DFT-r2SCAN gives inverse Heusler Mn2RuSi a magnetic moment per atom of 1.91 μ_B/atom. PET-OMat-S+D3(BJ) (machine-learned potential) predicts that ordered SnS1.5Se0.5 (space group P21/m) (-2.25% (001) biaxial strain) has a strain energy per atom of 11.27 meV atom⁻¹ and an average in-plane stress (σ_xx + σ_yy)/2 (tensile > 0) of -3.543 GPa. MEAM (force field) predicts that CoFe6Mn (space group P4/mmm) (P4/mmm ordering, 100% unlike pairs) has an energy measured from that of the P4/mmm ordering with an unlike-pair fraction of 0% of 8.791 meV atom⁻¹. DFT-r2SCAN predicts that ordered CoGa0.5Al0.5 (space group P4/mmm) (+3% [110] uniaxial strain, lateral dimensions fixed) has a DOS near E_F (about ±0.2 eV) of 0.482 states/eV per atom and a mean Fermi speed of 2.399 10⁵ m/s. DFT-r2SCAN predicts that ordered In0.375Ga0.25Al0.375P (space group Cm) (+0.75% (001) biaxial strain) has a calculated min. direct gap of 1.798 eV. DFT-PBEsol predicts that vacancy-ordered double perovskite Cs2I6Pd (+2% uniaxial strain parallel to [110]) has a mean atomic volume of 39.0 Å³/atom. DFT-r2SCAN predicts that Sr3Hf2SnO9 (space group P4/mmm) (at 5 GPa) has a volumetric change of -2.651 %. DFT-PBEsol predicts that a free-standing 2D crystal of F3Ti (+1% in-plane biaxial strain) has an electron work function of 4.62 eV. LDA+SOC gives WReSe3Te (space group P3m1) a calculated band-gap energy of 0.00 eV. DFT-PBEsol predicts that SiC (space group F-43m) (on the lattice of GeC) has an isotropic Poisson ratio (VRH) of 0.044, a polycrystalline longitudinal elastic wave velocity v_l of 10.75 km/s, a speed of sound (shear waves, polycrystal) of 7.423 km/s and a θ_D from the mean sound velocity of 1052 K. In experiments on unstrained SiC (3C, F-43m), the Debye temperature is 1200 K. In experiments on unstrained SiC (cubic, F-43m), the longitudinal speed of sound is 11.2 km/s. In experiments on unstrained SiC (phase not stated), the transverse speed of sound is 7.43 km/s (ultrasonic). In experiments on unstrained SiC (β, cubic, F-43m), the Poisson's ratio is 0.16 (polycrystal, chemical vapor deposited). DFT-r2SCAN predicts that La2CdMnO6 (space group R-3) has a maximum local spin moment of 2.880 μB. PET-OMat-S (machine-learned potential) gives L10 FeNi (+2% (001) biaxial strain) a strain energy per atom of 5.332 meV atom⁻¹ and an average in-plane stress (σ_xx + σ_yy)/2 (tensile > 0) of 3.685 GPa. GFN1-xTB (tight binding) predicts that WZ AsIn (under biaxial strain of +1% in the (11-20) plane, other dimensions fixed) has a strain energy per atom of 2.058 meV atom⁻¹ and an average in-plane stress (σ_xx + σ_yy)/2 (tensile > 0) of 1.143 GPa. DFT-r2SCAN gives NV (space group P63mc) (in the AlN lattice) a lowest Γ-point phonon frequency excluding acoustic modes (imaginary reported as negative) of 142.3 cm-1. DFT (LDA) predicts that 1T-PtSe2 (space group P-3m1) has a mean atomic volume of 19.2 Å³/atom. In experiments on it, the volume is 20.18 Å³/atom (diffraction). PET-OMAD-S (machine-learned potential) predicts that ordered In0.5Ga0.5As0.5Sb0.5 (space group R3m) (-1.5% (0001) biaxial strain) has a mean atomic volume of 28.0 Å³/atom. DFT-PBE predicts that Co6MnO8 (space group R-3m) (remark: doubtful) has an E_form of -0.83 eV/atom. DFT-PBE predicts that Ge3N4 (space group I-43d) (under biaxial strain of -2.25% in the (110) plane, other dimensions fixed) has a m_e* of 0.22 m_e. PBE+D3(BJ) predicts that Sb (space group P63/mmc) has a DOS near E_F (about ±0.2 eV) of 0.662 states/eV per atom, a mean Fermi speed of 11.30 10⁵ m/s and a ΔE (vs. Pm-3m phase) of 172.1 meV atom⁻¹. GLLB-SC predicts that ordered Ga0.5Al0.5Sb (space group R3m) has a reciprocal of the direction-averaged inverse hole effective mass of 0.107 m_e. GFN1-xTB (tight binding) gives Al2As3In (space group P3m1) (+2.4% uniaxial strain parallel to [0001]) (remark: without LO-TO splitting) a highest phonon wavenumber at q = 0 (without LO–TO splitting) of 343 cm-1. DFT-r2SCAN gives BaHg (space group Pm-3m) (+2% (001) biaxial strain) a DOS near E_F (about ±0.2 eV) of 0.724 states/eV per atom, a mean Fermi speed of 6.540 10⁵ m/s and an average in-plane stress (σ_xx + σ_yy)/2 (tensile > 0) of 1.061 GPa. DFT-r2SCAN predicts that ordered Hf0.5Ti0.5C (space group R-3m) (-1.5% (0001) biaxial strain) has an out-of-plane strain ε_⊥ for the (0001) orientation of 0.773 %. DFT (LDA) predicts that rock salt PbTe (+2.4% (111) biaxial strain) has a calculated min. direct gap of 0.549 eV. In the lab, unstrained PbTe (rocksalt, Fm-3m) shows a smallest direct gap of 0.32 eV (300 K, direct). SevenNet-0 (machine-learned potential) gives NSiTaW (space group Pmm2) (remark: doubtful: it relaxed to a cell whose proportions differ from the given one's by over 8%) an E_form of -0.26 eV/atom. WC gives CoMn (space group Pm-3m) a DOS near E_F (about ±0.2 eV) of 0.894 states/eV per atom, a mean Fermi speed of 3.166 10⁵ m/s, a spin polarisation near the Fermi level of 80.91 % and a maximum local spin moment of 2.685 μB. DFT (LDA) gives B2 RuSi a mean atomic volume of 12.1 Å³/atom. DFT-r2SCAN gives N2NbTi (space group P4/mmm) (+1.6% (110) biaxial strain) a lattice parameter a of 3.085 angstrom, a c-axis lattice parameter of 4.393 angstrom, a density of 6.707 g/cm^3, a mean nearest-neighbour distance of 2.157 angstrom, a minimum distance from Ti to its nearest neighbors of 2.157 angstrom and a d_max from Ti to its first coordination shell of 2.205 angstrom. PET-MAD-S 1.6 (machine-learned potential) predicts that α-Zr (space group P63/mmc) (-2.4% biaxial strain in the (0001) plane) has a lowest Γ-point phonon frequency excluding acoustic modes (imaginary reported as negative) of 83.15 cm-1. DFT-PBEsol predicts that HgB2TiO6 (space group R-3) (+0.75% biaxial strain in the (0001) plane) has a lattice parameter a of 4.880 angstrom, a c-axis lattice parameter of 15.19 angstrom, a density of 5.821 g/cm^3, a mean nearest-neighbour distance of 1.542 angstrom, a minimum distance from B to its nearest neighbors of 1.382 angstrom and a d_max from B to its first coordination shell of 1.382 angstrom. LAK predicts that Ir3NiSi8 (space group R-3m) has a DOS near E_F (about ±0.4 eV) of 0.249 states/eV per atom. HSE06@PBE predicts that α-AlLiO2 (space group R-3m) (-1% uniaxial strain parallel to [0001]) has a calculated band-gap energy of 8.05 eV.